triclinic C₆H₆BIO₂ (P1̄, no. 2) (at 1 GPa) was studied in HSE06+D3, where its computed smallest direct gap equals 4.274 eV.

Within DFT-HSE06, chalcopyrite CuGaS2 (I-42d) (+0.75% uniaxial strain along [100]) is found to have a computed smallest direct gap of 2.188 eV, a mh* (harmonic average over directions) of 0.506 m_e, an energy relative to the unstrained structure of 0.168 meV atom⁻¹ and an axial stress under uniaxial loading (tensile positive) of 0.477 GPa. In the lab, unstrained CuGaS2 (I-42d) shows a band gap of 2.46 eV (single crystal, 110 K, direct, A transition, E parallel c, stoichiometric yellow crystal, reflection). In the lab, unstrained CuGaS2 (I-42d) shows a hole mass of 0.69 m_e (single crystal, Hall-effect analysis).

Within vdW-DF, orthorhombic Zn₂HgS₂Te (Imm2, no. 44) (remark: doubtful: it includes the strain energy of another functional's geometry) is found to have a formation energy per atom of -0.47 eV per atom.

orthorhombic K₂PbI₄ (Imma, no. 74) was studied in DFT-r2SCAN, where its VRH shear modulus G equals 8.04 GPa, its aggregate Young's modulus Y (VRH) equals 20.61 GPa, its Poisson's ratio (Hill) equals 0.281, its polycrystalline longitudinal sound velocity equals 2.471 km/s and its polycrystalline shear wave velocity equals 1.363 km/s.

tetragonal magnesium boron nitride (P4/mmm, no. 123) (biaxially strained by +1.5% in the (100) plane) was studied in DFT (LDA), where its mean atomic volume equals 10.6 A^3/atom. In the lab, unstrained Mg3BN3 (P63/mmc) shows a volume of 12.46 Å³/atom (diffraction).

hexagonal Sr₂AgZn₂Sb₃ (P6₃/mmc, no. 194) (at 0.5 GPa) was studied in DFT-r2SCAN, where its mean atomic volume equals 27.8 A^3/atom.

monoclinic In₄N₃P (Cm, no. 8) (+2.4% biaxial strain in (001), no Poisson relaxation) was studied in DFT-PBEsol, where its computed Eg equals 0.00 eV.

Within HSE06+D3, trigonal W₃S₂Se₄ (P3m1, no. 156) ([112̄0] axis strained uniaxially by +0.5%) is found to have a computed smallest direct gap of 1.221 eV, an energy relative to the unstrained structure of -0.109 meV atom⁻¹ and an axial stress under uniaxial loading (tensile positive) of 1.064 GPa.

tetragonal Zr₅Ni₂Pt (P4̄m2, no. 115) was studied in DFT-r2SCAN, where its mean atomic volume equals 18.2 A^3/atom.

Within PET-MAD-S 1.6 (machine-learned potential), VB3 (R-3m) (+0.8% uniaxial strain along [1-100]) is found to have an energy relative to the unstrained structure of 0.721 meV atom⁻¹ and an axial stress under uniaxial loading (tensile positive) of 3.769 GPa.

CsMg2Cd2As3 (Pmmm) was studied in SevenNet-l3i5 (machine-learned potential), where its mean atomic volume equals 28.4 A^3/atom.

monoclinic Cu₂Ge₂PBi₃ (C2, no. 5) was studied in DFT-PBEsol, where its formation energy per atom equals 0.18 eV per atom.